Mn₃Co₆Ga₂Sb (P-3m1) was studied in PET-OMat-S (machine-learned potential), where its Hill-averaged shear modulus GH equals 92.02 GPa, its isotropic Young's modulus in the Voigt–Reuss–Hill (VRH) scheme equals 236.4 GPa, its C11 equals 329.2 GPa, its C12 equals 117.3 GPa, its C13 equals 99.77 GPa and its C33 equals 351.2 GPa. Within PBE, ordered Y₃Sc₀.₅In₀.₅N₄ (C2/m) (uniaxial strain ∥ [001]: +1.5%) is found to have an atomic volume of 14.2 Å^3/atom. Within r2SCAN, Ag₆GaSb (Pmm2) (uniaxial strain ∥ [100]: -1.5%) is found to have a length of lattice vector a of 4.657 Å, a length of lattice vector b of 6.131 Å, a cell parameter along the c axis of 5.094 Å, a density ρ of 9.577 g/cm^3, a mean nearest-neighbour distance of 2.878 Å and a shortest Ag–neighbor distance in the first coordination shell of 2.848 Å. Within PBEsol, H₂MnFeO₄ (Pmc2₁) (uniaxial strain ∥ [010]: -0.5%) is found to have an atomic volume of 8.0 Å^3/atom. AgNO₂ (Imm2) (uniaxial strain ∥ [100]: +1.2%) was studied in rev-vdW-DF2, where its CBM effective mass equals 1.63 m_0. Within LDA, IF₃ (Cmc2₁) is found to have a CBM effective mass of 2.95 m_0. Within PBEsol, TiNiAl₄ (Amm2) (shear strain of +3% between the [100] and [001] directions) is found to have a computed bandgap of 0.00 eV. ordered Rb₀.₅Li₀.₅TaO₃ (R3) (lattice parameters set to KLiTa₂O₆ values) was studied in HSE06@PBE, where its computed bandgap equals 4.41 eV. VNbO4 (Cmmm) was studied in PBE, where its computed bandgap equals 0.00 eV. Mo2SbS2 (P21/m) (-3% biaxial strain in the (001) plane) was studied in PBEsol, where its length of lattice vector a equals 6.306 Å, its length of lattice vector b equals 3.060 Å, its cell parameter along the c axis equals 9.608 Å, its density ρ equals 7.032 g/cm^3, its mean nearest-neighbour distance equals 2.424 Å and its shortest S–neighbor distance in the first coordination shell equals 2.326 Å. Measurements on Mo2SbS2 (P21/m) find a = 6.509, b = 3.182, c = 9.355 Å (powder X-ray diffraction, on the paper's own axes). Ir was studied in PW91, where its density of states at the Fermi energy equals 0.923 states/eV per atom and its Fermi velocity averaged over the Fermi surface equals 8.037 10⁵ m/s. SrAg2Si2 (I4/mmm) (at 1 GPa) was studied in PBE, where its atomic volume equals 20.3 Å^3/atom. As measured, SrAg2Si2 (I4/mmm) at ambient pressure has a volume of 20.11 Å³/atom (diffraction). Within rev-vdW-DF2, ordered Sc₁.₅Al₀.₅BN₃ (Cm) is found to have an atomic volume of 12.2 Å^3/atom. Within mBJ, ordered W₀.₇₅Mo₀.₂₅Se₂ (Pmm2) is found to have a reciprocal of the direction-averaged inverse hole effective mass of 0.937 m_0. Within PBE, Hf₉W₃CrAs (P6₃/mmc) is found to have a length of lattice vector a of 8.653 Å and a cell parameter along the c axis of 8.623 Å. Within PBEsol, GdGa2AlO6 (R3) (+1.5% uniaxial strain along [0001], other dimensions held) is found to have a maximum local spin moment of 6.780 μB, an E_strain of 1.622 meV atom⁻¹ and a uniaxial stress σ (positive in tension) of 3.807 GPa.